First-principles data

Q: What does hybrid DFT (HSE06) give for AlAs3Ga3P in Pmm2 (uniaxially strained by +0.75% along [010])?
A: The calculated E_g^dir is 1.831 eV.

Task: estimate the r2SCAN+D3(BJ)-ATM+SOC result for Si2TiW in Imm2.
Answer: enthalpy of formation -0.3 eV per atom

In the lab, unstrained HfSe2 (P-3m1) shows a band gap of 1.1 eV.
Task: estimate the r2SCAN+D3(BJ) result for HfSe2 (hafnium diselenide) in R-3m ((0001)-plane biaxial strain: +3%, cell clamped out of plane) (remark: doubtful: two programs disagree under rev-vdW-DF2).
Answer: calculated VBM–CBM gap 1.0 eV

Q: What does DFT (PBEsol) give for Cd5Ag in P-6m2?
A: The second-order elastic constant C44 is 30.73 GPa, the unscreened plasma energy averaged over polarisation directions is 7.094 eV, the ω_p (basal plane) is 7.147 eV, the ħω_p,c is 6.987 eV, the direction-averaged resistivity scaling figure of merit (ρ_0λ) is 13.55 10⁻¹⁶ Ω m² and the in-plane ρλ product is 12.65 10⁻¹⁶ Ω m².

Task: estimate the hybrid DFT (HSE06) result for CdO2 (cadmium peroxide) in Pa-3 (in the ZnO2 lattice).
Answer: calculated VBM–CBM gap 3.8 eV

Task: estimate the DFT (PBEsol) result for CMo2N2Zr in I4mm.
Answer: enthalpy of formation -0.7 eV per atom

Task: estimate the LAK result for B2 cobalt monosilicide.
Answer: net magnetic moment μ 0.5 μB per atom

Task: estimate the DFT (PBEsol) result for Fe5Ti in F-43m (5 GPa).
Answer: net magnetic moment μ 1.5 μB per atom

Task: estimate the HSE06+D3(BJ) result for P2Se in P21/m (remark: doubtful: it includes the strain energy of another functional's geometry).
Answer: enthalpy of formation 0.0 eV per atom

Task: estimate the DFT (r2SCAN) result for Ag5Ir in Cmmm.
Answer: N(E) within ~0.2 eV of E_F 0.435 states/eV per atom

Q: What does DFT (PBEsol) give for Ag3CaZn2 in P6/mmm?
A: The density ρ is 7.228 g/cm³, the mean nearest-neighbour (NN) spacing is 2.746 Å, the length of lattice vector a is 5.584 Å, the cell length c is 4.206 Å and the ⟨d_NN⟩ (Zn site, 6-fold coordination) is 2.650 Å.

In experiments on TaS2 (Fmm2), the volume is 35.06 Å³/atom (diffraction).
Q: What does rVV10 give for 3R-tantalum(IV) sulfide in R3m?
A: The atomic volume is 20 Å^3/atom.

Q: What does DFT (r2SCAN) give for ordered Al2Te0.5S2.5 in P1?
A: The electron effective mass is 0.43 mₑ.

In the lab, MgSiO3 (Pbca) shows a volume of 10.42 Å³/atom (diffraction).
Task: estimate the DFT (PBEsol) result for MgSiO3 in Ibam.
Answer: atomic volume 14 Å^3/atom

Q: What does DFT (PBEsol) give for NbTiN in P4/nmm?
A: The in-plane ρλ product is 8.889 10⁻¹⁶ Ω m², the ρ_0λ along c is 82.44 10⁻¹⁶ Ω m², the Poisson's ratio (Voigt–Reuss–Hill average) is 0.309, the aggregate compressional wave velocity V_P is 7.088 km/s, the aggregate shear-wave velocity V_S is 3.729 km/s and the θ_D^el is 531.9 K.

Q: What does HISS+SOC give for Ba2LuO6P in Fm-3m ((001)-plane biaxial strain: +1.6%)?
A: The calculated E_g^dir is 6.961 eV, the elastic strain energy is 6.527 meV per atom and the average in-plane stress (tensile positive) is 5.125 GPa.

Task: estimate the DFT (r2SCAN) result for Ge4HfV4Zr3 in I4mm (remark: without LO-TO splitting).
Answer: highest phonon wavenumber at q = 0 (without LO–TO splitting) 317 cm-1

Q: What does DFT (r2SCAN) give for CHfN3Zr3 in Amm2?
A: The enthalpy of formation is -1.8 eV per atom.

Task: estimate the SevenNet-0 (machine-learned potential) result for HfZr2NbN4 in Pmmm.
Answer: shear modulus (VRH average) 83.47 GPa, E_VRH 228.0 GPa, Poisson's ratio (Voigt–Reuss–Hill average) 0.365, aggregate compressional wave velocity V_P 6.652 km/s, aggregate shear-wave velocity V_S 3.063 km/s and θ_D^el 450.1 K

Q: What does DFT (PBEsol) give for F6GeHTl in P1?
A: The shear modulus (VRH average) is 4.61 GPa, the E_VRH is 12.28 GPa, the Poisson's ratio (Voigt–Reuss–Hill average) is 0.331, the aggregate compressional wave velocity V_P is 1.993 km/s, the aggregate shear-wave velocity V_S is 1.001 km/s and the θ_D^el is 133.4 K.

Task: estimate the PBEsol+DMFT result for O6PdV2 in C2/m.
Answer: largest long-lived d-shell local moment in the paramagnetic state 0.014 Bohr magnetons and largest instantaneous d-shell moment m_inst 1.448 Bohr magnetons

Q: What does PET-MAD-S 1.6 (machine-learned potential) give for TiTa2Ru in Immm?
A: The bulk modulus B is 187 GPa.

Q: What does SevenNet-0 (machine-learned potential) give for CCsNO in R3m?
A: The atomic volume is 27 Å^3/atom.

Experiment gives MgMoN2 (P63/mmc) a = 2.924 Å (powder XRD).
Q: What does DFT (PBEsol) give for MgMoN2 in P63/mmc?
A: The length of lattice vector a is 2.897 Å, the cell length c is 10.51 Å, the density ρ is 6.449 g/cm³, the mean nearest-neighbour (NN) spacing is 2.116 Å, the shortest N–neighbor distance in the first coordination shell is 2.106 Å and the maximum distance from N to its first-shell neighbors is 2.147 Å.

Task: estimate the hybrid DFT (HSE06) result for SbSiTi in P4/nmm (remark: doubtful: it includes the strain energy of another functional's geometry).
Answer: enthalpy of formation -0.5 eV per atom

Q: What does mBEEF give for KN3 in R-3m?
A: The calculated E_g^dir is 4.615 eV.

Q: What does WC give for Ag3Cu in P63/mmc?
A: The enthalpy of formation is 0.1 eV per atom.

Q: What does hybrid DFT (HSE06) give for InGa3P3As in R3m?
A: The length of lattice vector a is 3.970 Å, the cell length c is 39.21 Å, the density ρ is 4.579 g/cm³, the mean nearest-neighbour (NN) spacing is 2.411 Å, the shortest Ga–neighbor distance in the first coordination shell is 2.371 Å and the maximum distance from Ga to its first-shell neighbors is 2.442 Å.

In the lab, unstrained NbC (Fm-3m) shows a band gap of 0 eV (a metal, no gap).
Q: What does hybrid DFT (HSE06) give for rock salt niobium monocarbide in Fm-3m ((110)-plane biaxial strain: +2%)?
A: The calculated VBM–CBM gap is 0.0 eV.

Q: What does DFT (r2SCAN) give for Ag4GeZn2 in Cmmm?
A: The density ρ is 8.708 g/cm³, the mean nearest-neighbour (NN) spacing is 2.676 Å, the length of lattice vector a is 7.187 Å, the unit-cell edge length b is 7.986 Å, the cell length c is 4.219 Å and the ⟨d_NN⟩ (Ge site, 12-fold coordination) is 2.817 Å.

Q: What does DFT (PBEsol) give for Cd2HgS2SnTe2 in Cm?
A: The N(E) within ~0.4 eV of E_F is 0.110 states/eV per atom.

Q: What does DFT (r2SCAN) give for LaNi2 in Fd-3m (in the LaRh2 lattice)?
A: The N(E) within ~0.2 eV of E_F is 0.571 states/eV per atom and the maximum site-projected spin moment is 0.000 Bohr magnetons.